Relaxed structures from a DFT study of interstitial F in PbSe (Fm-3m)

They can include metastable forms and reference structures, such as a clean host or a free molecule. Learned potentials proposed many of the starting structures, and made any amorphous part.

A periodic cell (FPb27Se27, charge -1), relaxed in r2SCAN+rVV10:
55
Lattice="9.2109 0 -9.2109 0 9.2109 -9.2109 9.2109 9.2109 0" pbc="T T T"
Se 12.15 12.121 -15.487
Se 15.481 15.518 -15.481
Se 9.216 9.211 -15.356
Pb 15.274 12.379 -15.274
Pb 12.367 15.238 -15.268
F 13.814 13.792 -13.817
Pb 12.358 12.378 -12.356
Pb 15.267 15.238 -12.365
Se 9.179 6.141 -12.278
Pb 12.273 6.165 -12.272
Se 6.132 9.156 -12.291
Pb 9.206 9.207 -12.289
Se 12.281 9.267 -12.282
Pb 6.162 12.248 -12.258
Se 9.231 12.271 -12.285
Se 15.488 12.122 -12.151
Se 12.152 15.519 -12.155
Pb 6.149 3.068 -9.182
Se 9.212 3.057 -9.211
Pb 3.069 6.143 -9.181
Se 6.147 6.141 -9.244
Pb 9.212 6.135 -9.212
Se 12.276 6.142 -9.182
Se 3.068 9.212 -9.208
Pb 6.134 9.207 -9.215
Se 9.211 9.211 -9.212
Pb 12.288 9.208 -9.208
Se 15.353 9.211 -9.215
Se 6.139 12.27 -9.192
Pb 9.212 12.286 -9.212
Se 12.284 12.271 -9.231
Se 9.21 15.354 -9.211
Pb 12.259 12.246 -6.162
Pb 6.145 0.05 -6.146
Se 6.113 3.119 -6.115
Pb 9.184 3.068 -6.148
Pb 0.031 6.143 -6.142
Se 3.094 6.098 -6.116
Se 9.242 6.141 -6.148
Pb 6.15 6.165 -6.148
Pb 3.07 9.17 -6.143
Pb 9.212 9.209 -6.135
Se 12.291 9.158 -6.132
Se 6.141 9.268 -6.142
Se 9.191 12.272 -6.141
Pb 3.067 0.052 -3.066
Pb 0.03 3.068 -3.062
Se 3.098 3.118 -3.098
Se 6.115 6.099 -3.095
Pb 9.181 6.141 -3.068
Pb 6.141 9.168 -3.07
Se 9.209 9.212 -3.07
Pb 3.064 3.068 -0.026
Pb 6.141 6.143 -0.03
Pb 9.21 9.208 -0.003

A periodic cell (FPb27Se27, charge +1), relaxed in r2SCAN+rVV10:
55
Lattice="9.2109 0 -9.2109 0 9.2109 -9.2109 9.2109 9.2109 0" pbc="T T T"
F 12.081 11.641 -16.16
Pb 18.368 15.413 -15.386
Se 15.345 15.451 -15.36
Se 9.233 9.263 -15.344
Pb 9.348 12.363 -15.296
Pb 15.308 12.38 -15.277
Se 12.268 13.29 -14.353
Se 12.292 14.969 -12.57
Se 9.223 6.079 -12.309
Se 12.301 8.995 -12.278
Se 6.144 9.161 -12.263
Pb 9.165 9.153 -12.302
Pb 15.394 15.296 -12.31
Pb 6.207 12.227 -12.218
Se 9.208 12.207 -12.237
Se 15.377 12.225 -12.238
Pb 12.343 11.897 -11.861
Se 12.287 6.092 -9.322
Se 3.08 9.141 -9.255
Pb 12.247 9.168 -9.251
Pb 3.06 12.169 -9.276
Se 9.196 3.06 -9.193
Se 6.136 6.139 -9.214
Pb 9.161 6.12 -9.243
Pb 6.128 9.196 -9.232
Se 9.229 9.187 -9.202
Se 15.351 9.209 -9.191
Se 6.129 12.28 -9.175
Pb 9.154 12.259 -9.155
Pb 6.175 15.339 -9.235
Se 9.221 15.332 -9.236
Pb 6.197 3.065 -9.146
Pb 3.05 6.103 -9.137
Se 12.258 12.26 -8.973
Pb 12.268 6.604 -6.466
Se 3.072 6.284 -6.257
Pb 3.041 9.283 -6.252
Pb 6.178 0.09 -6.161
Pb 6.188 6.225 -6.165
Se 9.211 6.227 -6.169
Pb 9.131 9.302 -6.165
Pb 3.169 3.213 -6.059
Se 6.264 3.156 -6.107
Se 6.142 9.287 -6.117
Se 12.297 9.519 -6.137
Se 9.089 12.356 -6.101
Pb 12.259 9.195 -3.168
Se 3.063 2.88 -3.062
Pb 3.069 6.055 -3.095
Se 6.143 6.092 -3.072
Pb 9.176 6.064 -3.115
Pb 6.17 9.145 -3.092
Se 9.237 9.137 -3.071
Pb 9.19 12.216 -3.037
Pb 9.165 9.199 -0.033

A periodic cell (FPb27Se27, charge -1), relaxed in r2SCAN+rVV10:
55
Lattice="9.2109 0 -9.2109 0 9.2109 -9.2109 9.2109 9.2109 0" pbc="T T T"
Se 9.191 9.209 -15.401
Se 12.262 12.271 -15.401
Se 15.319 15.353 -15.389
Pb 6.223 9.22 -15.313
Pb 9.287 12.296 -15.303
Pb 12.366 15.366 -15.306
Se 9.311 6.3 -12.482
Se 15.193 12.13 -12.471
Se 6.126 9.174 -12.332
Se 12.257 9.219 -12.339
Pb 6.189 12.275 -12.278
Se 9.166 12.343 -12.312
Pb 12.303 12.291 -12.25
Pb 9.288 15.387 -12.252
Se 12.274 15.367 -12.343
Pb 9.208 3.176 -12.151
Pb 3.157 9.229 -12.238
Pb 9.289 9.267 -12.25
Pb 6.325 6.054 -12.139
F 7.703 4.581 -10.763
Pb 6.304 3.168 -9.255
Se 12.22 6.125 -9.256
Se 9.184 9.113 -9.273
Se 3.041 9.195 -9.266
Se 15.328 9.249 -9.271
Se 6.149 12.309 -9.299
Se 12.281 12.255 -9.251
Se 9.136 15.256 -9.303
Pb 9.252 6.071 -9.201
Pb 3.089 6.154 -9.159
Pb 0.078 9.165 -9.158
Pb 6.206 9.248 -9.175
Pb 12.367 9.226 -9.174
Pb 9.293 12.248 -9.165
Pb 3.153 12.285 -9.171
Pb 6.196 15.371 -9.174
Se 9.333 2.865 -9.125
Se 5.965 6.288 -9.146
Se 6.125 3.065 -6.22
Se 3.053 6.143 -6.187
Se 9.192 6.136 -6.228
Se 6.122 9.207 -6.198
Se 12.261 9.214 -6.194
Pb 6.202 12.286 -6.158
Se 9.193 12.268 -6.171
Pb 3.147 3.093 -6.104
Pb 6.218 6.147 -6.098
Pb 0.083 6.175 -6.148
Pb 3.153 9.229 -6.093
Pb 9.29 9.24 -6.095
Se 3.035 3.078 -3.118
Se 6.127 6.106 -3.118
Se 9.184 9.27 -3.125
Pb 3.155 6.156 -3.026
Pb 6.21 9.182 -3.036

A periodic cell (FPb64Se64, charge -1), relaxed in r2SCAN+rVV10:
129
Lattice="-12.2813 0 12.2813 0 12.2813 12.2813 -12.2813 12.2813 0" pbc="T T T"
Pb -6.129 6.128 0.033
Pb -9.222 9.223 0.036
Pb -3.07 -0.002 3.07
Pb -6.146 3.076 3.075
Se -3.068 3.068 3.068
Se -6.147 6.145 3.105
Pb -3.078 6.147 3.081
Pb -12.275 9.204 3.078
Se -9.205 9.208 3.111
Se -12.282 12.281 3.073
Pb -9.205 12.277 3.079
Pb -12.28 15.349 3.071
Pb -6.129 0.033 6.129
Se -6.144 3.106 6.146
Pb -3.073 3.076 6.147
Se -9.225 6.123 6.125
Se -3.105 6.145 6.149
Pb -0.032 6.128 6.128
Pb -15.318 9.218 6.13
Se -12.242 9.209 6.146
Se -6.121 9.224 6.123
Se -9.209 12.246 6.145
Se -15.332 12.297 6.14
Pb -12.274 12.276 6.146
Se -12.295 15.33 6.14
Pb -9.219 15.318 6.129
Pb -6.15 6.154 6.152
Pb -9.195 9.199 6.157
Pb -9.225 0.035 9.224
Pb -12.276 3.077 9.205
Se -9.206 3.109 9.207
Pb -15.32 6.128 9.22
Se -12.245 6.143 9.209
Se -6.123 6.122 9.227
Pb -9.2 6.158 9.202
Se -15.38 9.203 9.202
Pb -12.29 9.211 9.214
Se -9.229 9.234 9.231
Pb -6.155 9.198 9.197
Se -3.109 9.208 9.206
Pb -0.034 9.224 9.223
Se -6.144 12.247 9.21
Se -18.432 12.258 9.205
Pb -15.371 12.265 9.208
Se -12.288 12.284 9.212
Pb -9.214 12.292 9.214
Pb -3.077 12.276 9.207
Pb -18.42 15.344 9.213
Se -15.349 15.348 9.216
Pb -6.128 15.319 9.22
Pb -12.265 15.368 9.207
Se -9.202 15.38 9.203
Pb -15.346 18.42 9.212
Se -12.256 18.43 9.205
Se -9.208 6.144 12.246
Se -6.145 9.209 12.244
Pb -12.282 0.002 12.28
Se -12.282 3.072 12.283
Pb -9.205 3.078 12.277
Se -15.329 6.138 12.302
Pb -12.272 6.147 12.274
Se -18.429 9.205 12.255
Pb -15.368 9.207 12.266
Se -12.286 9.213 12.287
Pb -9.213 9.211 12.292
Pb -3.076 9.204 12.276
Se -21.49 12.3 12.299
Pb -18.424 12.263 12.262
Se -15.356 12.279 12.281
Pb -12.282 12.282 12.281
Se -9.211 12.285 12.288
Pb -6.145 12.276 12.275
Se -3.071 12.281 12.282
Se -18.418 15.342 12.285
Se -6.139 15.329 12.297
Pb -3.07 15.348 12.281
Pb -15.352 15.352 12.28
Se -12.28 15.357 12.28
Pb -9.206 15.368 12.266
Pb -18.422 18.419 12.287
Se -15.345 18.417 12.286
Pb -12.263 18.425 12.264
Se -9.205 18.43 12.256
Se -12.297 21.491 12.299
Se -12.301 6.138 15.329
Pb -9.22 6.128 15.321
Pb -18.42 9.21 15.345
Se -15.348 9.215 15.348
Pb -6.129 9.218 15.32
Se -18.419 12.285 15.343
Se -6.14 12.297 15.332
Se -21.492 15.332 15.335
Se -9.215 15.348 15.349
Se -12.285 18.418 15.345
Pb -9.211 18.421 15.346
Se -15.333 21.491 15.334
Pb -12.265 9.206 15.369
Se -9.201 9.203 15.381
Pb -15.352 12.278 15.352
Se -12.28 12.28 15.357
Pb -9.207 12.265 15.373
Se -15.351 15.349 15.352
Pb -18.425 15.367 15.368
Pb -12.279 15.352 15.353
Se -18.429 18.43 15.377
Pb -15.367 18.423 15.368
Se -21.633 18.277 18.283
Se -18.281 21.637 18.281
Pb -15.343 9.209 18.421
Se -12.255 9.204 18.43
Pb -18.42 12.287 18.42
Se -15.342 12.285 18.419
Pb -12.26 12.263 18.426
Se -9.204 12.257 18.432
Se -12.286 15.342 18.418
Pb -9.213 15.343 18.421
Se -18.43 15.38 18.431
Pb -15.367 15.369 18.426
Se -15.375 18.43 18.43
Pb -12.286 18.42 18.422
Pb -18.506 18.509 18.508
Pb -21.407 21.407 18.513
F -19.957 19.954 19.958
Pb -21.408 18.512 21.41
Pb -18.511 21.408 21.408
Se -12.299 12.301 21.49
Se -15.334 15.332 21.492
Se -18.282 18.278 21.635
Se -21.635 21.636 21.636

A periodic cell (FPb64Se64, charge -1), relaxed in r2SCAN+rVV10:
129
Lattice="-12.2813 0 12.2813 0 12.2813 12.2813 -12.2813 12.2813 0" pbc="T T T"
Pb -3.147 3.153 0.103
Pb -6.019 6.042 0.119
F -4.605 4.59 1.535
Pb -6.039 3.151 2.993
Pb -3.123 6.08 3.019
Se -9.239 9.222 3.069
Pb -6.154 9.234 3.084
Se -12.276 12.253 3.068
Pb -12.244 15.331 3.09
Se -2.936 2.917 3.206
Se -6.301 6.269 3.199
Se -6.132 3.071 6.103
Se -3.089 6.123 6.094
Se -12.287 9.206 6.136
Pb -9.212 9.207 6.144
Se -6.146 9.215 6.147
Pb -3.073 9.193 6.127
Se -15.355 12.252 6.147
Pb -12.277 12.272 6.146
Se -9.219 12.277 6.138
Pb -6.135 12.278 6.14
Pb -12.284 18.413 6.139
Se -9.236 6.135 6.154
Pb -6.148 6.142 6.18
Pb -15.333 15.331 6.178
Se -12.268 15.344 6.154
Pb -12.3 3.066 9.233
Se -9.231 3.06 9.193
Pb -6.144 3.061 9.206
Se -12.267 6.138 9.188
Pb -9.195 6.132 9.226
Se -6.142 6.131 9.234
Se -15.354 9.224 9.186
Pb -12.278 9.209 9.211
Se -9.218 9.208 9.204
Pb -6.135 9.201 9.217
Se -3.072 9.209 9.198
Pb -21.49 12.276 9.213
Se -18.431 12.269 9.198
Pb -15.354 12.283 9.218
Se -12.284 12.277 9.204
Pb -9.206 12.278 9.216
Se -6.145 12.255 9.191
Pb -3.07 12.3 9.232
Se -15.365 15.35 9.239
Se -9.237 15.343 9.185
Pb -12.283 15.353 9.223
Pb -15.344 18.422 9.21
Se -12.285 18.42 9.198
Pb -9.181 18.414 9.242
Pb -12.283 21.484 9.212
Se -15.223 6.272 12.123
Se -6.292 15.214 12.129
Se -15.34 18.429 12.24
Se -12.317 3.075 12.29
Pb -12.241 6.145 12.276
Se -9.188 6.133 12.28
Se -18.425 9.187 12.279
Pb -15.337 9.237 12.269
Se -12.275 9.22 12.277
Pb -9.203 9.203 12.287
Se -6.148 9.175 12.271
Pb -3.069 9.216 12.277
Se -21.507 12.271 12.273
Pb -18.421 12.261 12.281
Se -15.358 12.308 12.277
Pb -12.281 12.281 12.288
Se -9.231 12.258 12.276
Pb -6.147 12.251 12.275
Se -3.087 12.297 12.279
Pb -0.014 12.288 12.285
Pb -21.496 15.342 12.278
Se -18.447 15.327 12.256
Se -12.328 15.344 12.281
Pb -9.236 15.336 12.275
Pb -15.359 15.356 12.291
Pb -18.402 18.402 12.3
Pb -12.255 18.416 12.287
Se -9.197 18.408 12.282
Se -12.289 21.489 12.271
Pb -9.191 21.464 12.284
Se -12.332 6.124 15.334
Se -15.367 9.174 15.338
Se -9.225 9.207 15.349
Pb -21.486 12.28 15.35
Se -18.426 12.305 15.345
Se -6.144 12.295 15.336
Se -21.465 15.348 15.339
Se -9.196 15.348 15.335
Pb -18.412 15.353 15.343
Pb -15.369 18.397 15.336
Se -12.337 18.406 15.342
Se -15.364 21.439 15.34
Pb -12.291 21.475 15.344
Pb -12.296 9.193 15.35
Pb -6.146 9.213 15.351
Pb -15.349 12.269 15.355
Se -12.29 12.265 15.351
Pb -9.19 12.296 15.352
Se -15.347 15.318 15.357
Pb -12.267 15.341 15.358
Pb -21.495 18.418 15.36
Se -18.464 18.426 15.363
Pb -9.245 18.424 15.371
Pb -15.341 24.521 15.364
Se -12.291 9.203 18.412
Se -15.353 12.266 18.415
Pb -12.284 12.279 18.421
Se -9.218 12.277 18.418
Pb -6.138 12.286 18.408
Se -18.422 15.342 18.374
Pb -15.346 15.342 18.437
Se -12.281 15.341 18.422
Pb -9.189 15.344 18.404
Pb -21.48 15.351 18.421
Se -21.506 18.421 18.419
Pb -18.418 18.414 18.447
Se -15.363 18.405 18.368
Pb -12.286 18.408 18.419
Pb -21.492 21.483 18.421
Se -18.433 21.488 18.416
Pb -15.361 21.476 18.414
Se -12.286 12.277 21.486
Pb -18.428 15.336 21.466
Se -15.37 15.351 21.507
Se -18.421 18.407 21.506
Pb -15.332 18.428 21.459
Se -21.499 21.489 21.486
Pb -18.42 21.464 21.512

A periodic cell (FPb27Se27, charge -1), relaxed in HSE06:
55
Lattice="9.2109 0 -9.2109 0 9.2109 -9.2109 9.2109 9.2109 0" pbc="T T T"
Se 12.142 12.12 -15.49
Se 15.485 15.521 -15.486
Se 9.214 9.211 -15.35
Pb 15.279 12.371 -15.275
Pb 12.362 15.254 -15.269
F 13.814 13.794 -13.817
Pb 12.356 12.37 -12.352
Pb 15.271 15.251 -12.36
Se 9.186 6.139 -12.275
Pb 12.279 6.158 -12.28
Se 6.136 9.164 -12.288
Pb 9.208 9.206 -12.283
Se 12.28 9.262 -12.281
Pb 6.156 12.256 -12.267
Se 9.227 12.274 -12.281
Se 15.49 12.119 -12.144
Se 12.145 15.52 -12.147
Pb 6.148 3.066 -9.187
Se 9.211 3.065 -9.213
Pb 3.071 6.147 -9.186
Se 6.146 6.139 -9.235
Pb 9.21 6.146 -9.21
Se 12.274 6.139 -9.189
Se 3.073 9.21 -9.208
Pb 6.14 9.206 -9.215
Se 9.211 9.211 -9.213
Pb 12.281 9.207 -9.209
Se 15.348 9.21 -9.214
Se 6.141 12.272 -9.199
Pb 9.211 12.277 -9.209
Se 12.281 12.276 -9.225
Se 9.213 15.345 -9.215
Pb 9.211 18.415 -9.212
Pb 12.265 12.253 -6.156
Pb 6.143 0.043 -6.145
Se 6.113 3.121 -6.117
Pb 9.188 3.066 -6.147
Pb 0.027 6.145 -6.142
Se 3.098 6.094 -6.118
Se 9.234 6.139 -6.147
Pb 6.145 6.156 -6.143
Pb 3.067 9.174 -6.144
Pb 9.214 9.207 -6.141
Se 12.289 9.167 -6.136
Se 6.142 9.26 -6.143
Se 9.198 12.274 -6.142
Pb 3.068 0.042 -3.067
Pb 0.024 3.066 -3.065
Se 3.099 3.121 -3.099
Se 6.115 6.095 -3.098
Pb 9.186 6.145 -3.072
Pb 6.141 9.174 -3.069
Se 9.208 9.21 -3.074
Pb 3.066 3.063 -0.022
Pb 6.141 6.145 -0.025

A periodic cell (FPb27Se27, net moment 1 μB), relaxed in HSE06:
55
Lattice="9.2109 0 -9.2109 0 9.2109 -9.2109 9.2109 9.2109 0" pbc="T T T"
Pb 12.183 12.199 -18.355
F 10.76 10.778 -16.867
Pb 12.169 9.347 -15.465
Pb 9.282 12.199 -15.446
Se 15.422 15.38 -15.287
Se 12.47 12.463 -15.163
Se 9.157 9.069 -15.121
Pb 12.252 6.163 -12.301
Pb 15.32 9.251 -12.307
Pb 12.269 12.287 -12.257
Pb 15.318 15.356 -12.314
Se 9.274 6.194 -12.204
Se 6.212 9.218 -12.21
Pb 9.189 9.245 -12.244
Se 12.359 9.22 -12.221
Se 9.268 12.346 -12.221
Se 15.412 12.325 -12.222
Se 12.346 15.38 -12.212
Se 9.14 3.305 -9.279
Se 3.297 9.071 -9.264
Pb 9.229 0.12 -9.187
Pb 15.321 6.141 -9.231
Pb 9.182 6.209 -9.237
Pb 6.172 9.246 -9.231
Pb 12.281 9.242 -9.22
Se 6.198 12.345 -9.153
Pb 9.191 12.321 -9.226
Pb 15.325 12.284 -9.226
Pb 12.264 15.334 -9.232
Se 12.352 6.143 -9.136
Se 6.215 6.191 -9.146
Se 15.453 9.235 -9.147
Se 9.32 9.295 -9.098
Se 12.327 12.288 -9.13
Se 9.285 15.446 -9.133
Pb 6.124 0.043 -6.152
Pb 6.123 6.157 -6.166
Pb 12.266 6.19 -6.154
Pb 6.168 12.282 -6.151
Pb 9.193 15.33 -6.15
Pb 3.082 3.088 -6.131
Se 6.216 3.115 -6.082
Se 9.288 6.145 -6.07
Se 3.14 6.19 -6.073
Se 6.204 9.218 -6.062
Pb 9.201 9.241 -6.137
Se 12.341 9.249 -6.08
Se 9.296 12.284 -6.094
Pb 3.055 0.046 -3.086
Pb 6.125 3.066 -3.085
Pb 9.189 6.144 -3.097
Pb 9.195 12.291 -3.095
Se 3.13 3.117 -2.995
Se 6.206 6.17 -3.001
Se 9.272 9.239 -2.969

A periodic cell (FPb27Se27, charge +1), relaxed in HSE06:
55
Lattice="9.2109 0 -9.2109 0 9.2109 -9.2109 9.2109 9.2109 0" pbc="T T T"
F 12.061 11.631 -16.158
Se 15.342 15.446 -15.363
Pb 18.363 15.414 -15.386
Se 9.231 9.258 -15.34
Pb 9.326 12.363 -15.292
Pb 15.337 12.38 -15.274
Se 12.262 13.307 -14.344
Se 12.296 14.955 -12.584
Se 9.228 6.083 -12.304
Se 12.301 9 -12.265
Se 6.151 9.16 -12.263
Pb 9.163 9.159 -12.297
Pb 15.401 15.295 -12.315
Pb 6.211 12.225 -12.217
Se 9.209 12.214 -12.241
Se 15.368 12.225 -12.248
Pb 18.393 12.218 -12.244
Pb 12.335 11.909 -11.869
Se 12.29 6.102 -9.322
Se 3.085 9.134 -9.262
Pb 3.059 12.15 -9.277
Se 9.191 3.065 -9.195
Se 6.139 6.139 -9.216
Pb 9.157 6.126 -9.241
Pb 6.131 9.196 -9.233
Se 9.23 9.19 -9.2
Pb 12.25 9.17 -9.248
Se 15.355 9.209 -9.189
Pb 18.378 9.204 -9.239
Se 6.136 12.282 -9.181
Pb 9.148 12.261 -9.156
Pb 6.182 15.343 -9.237
Se 9.221 15.336 -9.239
Pb 6.205 3.06 -9.148
Pb 3.05 6.102 -9.106
Se 12.257 12.254 -8.986
Pb 12.269 6.601 -6.459
Pb 3.038 9.26 -6.271
Pb 6.187 0.086 -6.165
Pb 6.194 6.226 -6.169
Se 9.215 6.226 -6.165
Se 3.071 6.275 -6.25
Pb 9.124 9.298 -6.165
Pb 3.17 3.187 -6.07
Se 6.255 3.158 -6.109
Se 6.141 9.283 -6.115
Se 12.3 9.503 -6.139
Se 9.098 12.358 -6.103
Pb 12.26 9.223 -3.172
Se 3.061 2.887 -3.067
Pb 3.067 6.075 -3.08
Se 6.143 6.097 -3.07
Pb 9.172 6.067 -3.118
Pb 6.17 9.149 -3.092
Se 9.23 9.14 -3.068

A periodic cell (FPb27Se27, charge -1), relaxed in DD-RSH-CAM:
55
Lattice="9.2109 0 -9.2109 0 9.2109 -9.2109 9.2109 9.2109 0" pbc="T T T"
Se 12.15 12.121 -15.487
Se 15.481 15.518 -15.481
Se 9.216 9.211 -15.356
Pb 15.274 12.379 -15.274
Pb 12.367 15.238 -15.268
F 13.814 13.792 -13.817
Pb 12.358 12.378 -12.356
Pb 15.267 15.238 -12.365
Se 9.179 6.141 -12.278
Pb 12.273 6.165 -12.272
Se 6.132 9.156 -12.291
Pb 9.206 9.207 -12.289
Se 12.281 9.267 -12.282
Pb 6.162 12.248 -12.258
Se 9.231 12.271 -12.285
Se 15.488 12.122 -12.151
Se 12.152 15.519 -12.155
Pb 6.149 3.068 -9.182
Se 9.212 3.057 -9.211
Pb 3.069 6.143 -9.181
Se 6.147 6.141 -9.244
Pb 9.212 6.135 -9.212
Se 12.276 6.142 -9.182
Se 3.068 9.212 -9.208
Pb 6.134 9.207 -9.215
Se 9.211 9.211 -9.212
Pb 12.288 9.208 -9.208
Se 15.353 9.211 -9.215
Se 6.139 12.27 -9.192
Pb 9.212 12.286 -9.212
Se 12.284 12.271 -9.231
Se 9.21 15.354 -9.211
Pb 12.259 12.246 -6.162
Pb 6.145 0.05 -6.146
Se 6.113 3.119 -6.115
Pb 9.184 3.068 -6.148
Pb 0.031 6.143 -6.142
Se 3.094 6.098 -6.116
Se 9.242 6.141 -6.148
Pb 6.15 6.165 -6.148
Pb 3.07 9.17 -6.143
Pb 9.212 9.209 -6.135
Se 12.291 9.158 -6.132
Se 6.141 9.268 -6.142
Se 9.191 12.272 -6.141
Pb 3.067 0.052 -3.066
Pb 0.03 3.068 -3.062
Se 3.098 3.118 -3.098
Se 6.115 6.099 -3.095
Pb 9.181 6.141 -3.068
Pb 6.141 9.168 -3.07
Se 9.209 9.212 -3.07
Pb 3.064 3.068 -0.026
Pb 6.141 6.143 -0.03
Pb 9.21 9.208 -0.003

A periodic cell (FPb27Se27, net moment 1 μB), relaxed in DD-RSH-CAM:
55
Lattice="9.2109 0 -9.2109 0 9.2109 -9.2109 9.2109 9.2109 0" pbc="T T T"
Pb 12.174 12.187 -18.358
F 10.757 10.78 -16.869
Pb 12.158 9.348 -15.474
Pb 9.287 12.186 -15.452
Se 15.425 15.378 -15.289
Se 12.465 12.455 -15.177
Se 9.158 9.073 -15.126
Pb 12.255 6.159 -12.305
Pb 15.325 9.251 -12.304
Pb 12.269 12.292 -12.255
Pb 18.403 12.292 -12.303
Pb 15.316 15.347 -12.315
Se 9.273 6.193 -12.206
Se 6.205 9.219 -12.214
Pb 9.19 9.247 -12.235
Se 12.357 9.223 -12.222
Se 9.268 12.345 -12.222
Se 15.411 12.322 -12.22
Se 12.341 15.382 -12.21
Se 9.143 3.305 -9.275
Se 3.295 9.074 -9.264
Pb 9.236 0.142 -9.178
Pb 15.321 6.14 -9.231
Pb 9.181 6.22 -9.235
Pb 6.183 9.244 -9.229
Pb 12.284 9.23 -9.216
Se 6.196 12.341 -9.156
Pb 9.188 12.328 -9.229
Pb 15.325 12.289 -9.228
Pb 12.267 15.329 -9.23
Se 12.346 6.135 -9.141
Se 6.211 6.191 -9.147
Se 15.453 9.236 -9.148
Se 9.316 9.293 -9.102
Se 12.331 12.29 -9.127
Se 9.289 15.459 -9.131
Pb 6.127 0.036 -6.152
Pb 6.116 6.152 -6.167
Pb 12.269 6.193 -6.156
Pb 6.172 12.282 -6.153
Pb 3.096 3.104 -6.123
Se 6.224 3.112 -6.085
Se 9.283 6.133 -6.07
Se 3.134 6.196 -6.078
Se 6.196 9.22 -6.062
Pb 9.203 9.229 -6.129
Se 12.351 9.256 -6.073
Se 9.299 12.29 -6.087
Pb 9.197 15.327 -6.148
Pb 3.054 0.044 -3.087
Pb 6.123 3.073 -3.089
Pb 9.187 6.144 -3.095
Se 3.126 3.115 -2.991
Se 6.205 6.173 -3.004
Se 9.272 9.239 -2.961

A periodic cell (FPb27Se27, charge +1), relaxed in DD-RSH-CAM with forces of up to 0.10 eV/Å left:
55
Lattice="9.2109 0 -9.2109 0 9.2109 -9.2109 9.2109 9.2109 0" pbc="T T T"
F 12.059 11.633 -16.164
Se 15.338 15.447 -15.361
Pb 18.366 15.413 -15.387
Se 9.231 9.257 -15.343
Pb 9.336 12.359 -15.297
Pb 15.325 12.38 -15.274
Se 12.261 13.295 -14.353
Se 12.299 14.944 -12.593
Se 9.23 6.083 -12.305
Se 12.3 8.991 -12.269
Se 6.149 9.161 -12.263
Pb 9.165 9.158 -12.298
Pb 15.4 15.297 -12.312
Pb 6.206 12.226 -12.218
Se 9.213 12.214 -12.242
Se 15.367 12.226 -12.248
Pb 12.334 11.904 -11.865
Se 12.29 6.099 -9.327
Se 3.084 9.136 -9.261
Pb 3.057 12.15 -9.255
Se 9.189 3.064 -9.195
Se 6.138 6.139 -9.214
Pb 9.158 6.125 -9.242
Pb 6.132 9.196 -9.23
Se 9.23 9.189 -9.203
Pb 12.252 9.171 -9.246
Se 15.352 9.209 -9.19
Pb 18.38 9.203 -9.238
Se 6.137 12.282 -9.177
Pb 9.151 12.261 -9.155
Pb 6.181 15.343 -9.234
Se 9.224 15.335 -9.241
Pb 6.198 3.061 -9.147
Pb 3.051 6.105 -9.122
Se 12.255 12.257 -8.98
Pb 12.268 6.605 -6.46
Se 3.072 6.291 -6.258
Pb 3.038 9.29 -6.268
Pb 6.184 0.088 -6.161
Pb 6.191 6.226 -6.167
Se 9.218 6.227 -6.165
Pb 9.13 9.3 -6.163
Pb 3.168 3.201 -6.062
Se 6.258 3.16 -6.108
Se 6.139 9.284 -6.116
Se 12.299 9.51 -6.136
Se 9.101 12.358 -6.104
Pb 12.262 9.204 -3.167
Se 3.062 2.881 -3.056
Pb 3.066 6.061 -3.091
Se 6.141 6.097 -3.068
Pb 9.174 6.066 -3.119
Pb 6.17 9.149 -3.091
Se 9.231 9.138 -3.069
Pb 9.185 12.217 -3.036
